Calculated properties

Formula & Symmetry & Case & Functional & Remark & Result & measured \\
\hline
FeSe & P4/nmm, no. 129 & +1.5% [110] uniaxial strain & optB88-vdW & doubtful; without LO-TO splitting & highest zone-center phonon 347 cm⁻¹ & - \\
ordered Mg$_{0.25}$Zn$_{0.75}$S & P3m1, no. 156 & under biaxial strain of -0.75% in the (0001) plane & hybrid DFT (HSE06) & - & calculated band gap 3.60 eV & Mg0.25Zn0.75S (alloy, P63mc): band gap 3.95 eV (film, 300 K, optical transmission) \\